compound; symmetry; case; functional; remark; result; lab value
hexagonal close-packed lutecium; -; -; GGA-PBEsol; -; D(E) averaged from about 0.4 eV below to about 0.4 eV above EF 1.468 states/eV per atom; -
murchisite (Cr5S6); #163; -; r²SCAN; not the ground state; "D(E) averaged from about 0.4 eV below to about 0.4 eV above EF 0.350 states/eV per atom; spin polarization around the Fermi energy 80.54 %; maximum site-projected spin moment 3.744 μ_B"; ordered moment = 2.77 μB (for Cr, 4.2 K, Cr II site)
MgYPd4SnPb; C2/m; at 10 GPa; mBEEF; -; D(E) averaged from about 0.4 eV below to about 0.4 eV above EF 0.383 states/eV per atom; -
FeCo4Cu8; #12; at 8 gigapascals; HSE; -; "D(E) averaged from about 0.4 eV below to about 0.4 eV above EF 0.276 states/eV per atom; spin polarization around the Fermi energy -25.43 %; maximum site-projected spin moment 3.229 μ_B"; -
Zr8Ir5RhCo2; #8; -; GGA-PBEsol; -; D(E) averaged from about 0.4 eV below to about 0.4 eV above EF 0.661 states/eV per atom; -
Ca4RuO6; #167; -2.4% [0001] uniaxial strain; TM; -; "D(E) averaged from about 0.4 eV below to about 0.4 eV above EF 0.172 states/eV per atom; spin polarization around the Fermi energy -90.99 %; maximum site-projected spin moment 1.406 μ_B"; -
PuSi3; #123; -; HSE; -; "D(E) averaged from about 0.4 eV below to about 0.4 eV above EF 0.428 states/eV per atom; maximum site-projected spin moment 4.413 μ_B"; -
CoZr4N5; I4/m; spins alternating (110) planes; r²SCAN+rVV10; -; "D(E) averaged from about 0.4 eV below to about 0.4 eV above EF 0.276 states/eV per atom; maximum site-projected spin moment 2.083 μ_B"; -
Co2B (dicobalt boride); #70; ferromagnetic configuration; r²SCAN; -; "D(E) averaged from about 0.4 eV below to about 0.4 eV above EF 0.728 states/eV per atom; spin polarization around the Fermi energy -58.41 %; maximum site-projected spin moment 1.437 μ_B"; Co2B (I4/mcm): ordered moment = 0.764 μB (for Co, saturation magnetization)
MnFe2Pd2Ni7; #25; (001) plane strained biaxially by -3%; vdW-DF; -; "D(E) averaged from about 0.4 eV below to about 0.4 eV above EF 0.818 states/eV per atom; spin polarization around the Fermi energy -40.43 %; maximum site-projected spin moment 3.368 μ_B"; -
Ge5Si8C; #160; (0001) plane strained biaxially by -3%; vdW-DF; -; "D(E) averaged from about 0.4 eV below to about 0.4 eV above EF 0.073 states/eV per atom; strain energy 21.87 meV/atom; direction-averaged in-plane stress σip (positive for tension) -5.884 GPa"; -
Hf3ZrSe3Te5; #156; at 4 gigapascals; rev-vdW-DF2; -; D(E) averaged from about 0.4 eV below to about 0.4 eV above EF 0.297 states/eV per atom; -
LaRuC2; #76; -; BLYP; -; D(E) averaged from about 0.4 eV below to about 0.4 eV above EF 0.546 states/eV per atom; -
La3Ni2Sn7; Cmmm; -2.4% uniaxial strain along [010], other dimensions held; GGA-PBEsol; -; "D(E) averaged from about 0.4 eV below to about 0.4 eV above EF 0.412 states/eV per atom; uniaxial stress σ (positive in tension) -3.792 GPa"; -
Cr4MoN3; P63/mmc; -; r²SCAN; -; "D(E) averaged from about 0.4 eV below to about 0.4 eV above EF 0.497 states/eV per atom; maximum site-projected spin moment 2.661 μ_B"; -
LaMnPtGe2; #119; (001) plane strained biaxially by -1%; r²SCAN; -; "D(E) averaged from about 0.4 eV below to about 0.4 eV above EF 0.381 states/eV per atom; maximum site-projected spin moment 3.933 μ_B; strain energy 2.284 meV/atom; direction-averaged in-plane stress σip (positive for tension) -1.833 GPa"; -
Ba4Zr3Te10; #139; -; vdW-DF2; -; D(E) averaged from about 0.4 eV below to about 0.4 eV above EF 0.233 states/eV per atom; -
NbMoSiC3; #156; P3m1 chemical order, 14% hetero-pairs; HSE; -; D(E) averaged from about 0.4 eV below to about 0.4 eV above EF 0.265 states/eV per atom; -
GeSi6C6Sn; #160; -; GGA-PBEsol; -; D(E) averaged from about 0.4 eV below to about 0.4 eV above EF 0.125 states/eV per atom; -
La2SbTe; #74; -; GGA-PBEsol; -; D(E) averaged from about 0.4 eV below to about 0.4 eV above EF 0.456 states/eV per atom; -
Sr2TiRuO6; #139; -; r²SCAN+D3(BJ); -; "D(E) averaged from about 0.4 eV below to about 0.4 eV above EF 0.215 states/eV per atom; spin polarization around the Fermi energy -97.78 %; maximum site-projected spin moment 1.248 μ_B"; -
Sn2TiPtSe8; #10; at 2 gigapascals; vdW-DF-cx; -; D(E) averaged from about 0.4 eV below to about 0.4 eV above EF 0.262 states/eV per atom; -
FeIr2Al4; #139; -; GGA-PBEsol; -; D(E) averaged from about 0.4 eV below to about 0.4 eV above EF 0.350 states/eV per atom; -
TaRuCoGa; #111; -; GGA-PBEsol; -; "D(E) averaged from about 0.4 eV below to about 0.4 eV above EF 0.520 states/eV per atom; spin polarization around the Fermi energy 19.92 %; maximum site-projected spin moment 0.913 μ_B; energy relative to the F-43m ordering -21.91 meV/atom"; -
SrMn2N3; #63; -; TM; -; D(E) averaged from about 0.4 eV below to about 0.4 eV above EF 0.579 states/eV per atom; -
Ga7N3Sb2As2; #1; -; LDA; -; D(E) averaged from about 0.4 eV below to about 0.4 eV above EF 0.127 states/eV per atom; -
MnAlSn; P4/nmm; spins up-down-up-down; r²SCAN; -; "D(E) averaged from about 0.4 eV below to about 0.4 eV above EF 0.453 states/eV per atom; maximum site-projected spin moment 3.417 μ_B"; -
Al2B4N5P; #156; -; SCAN; -; D(E) averaged from about 0.4 eV below to about 0.4 eV above EF 0.152 states/eV per atom; -
ScCr5N6; #12; at 4 gigapascals; r²SCAN; -; "D(E) averaged from about 0.4 eV below to about 0.4 eV above EF 0.360 states/eV per atom; spin polarization around the Fermi energy 78.60 %; maximum site-projected spin moment 2.834 μ_B"; -
NbRu3O8; #12; -; MN15-L; -; D(E) averaged from about 0.4 eV below to about 0.4 eV above EF 0.604 states/eV per atom; -
Mo2WIn3O12; #12; with the lattice vectors of Mo2WAl3O12; LDA; -; D(E) averaged from about 0.4 eV below to about 0.4 eV above EF 0.207 states/eV per atom; -
Nb9S8; #1; with the lattice vectors of V9S8; GGA-PBEsol; -; D(E) averaged from about 0.4 eV below to about 0.4 eV above EF 0.401 states/eV per atom; -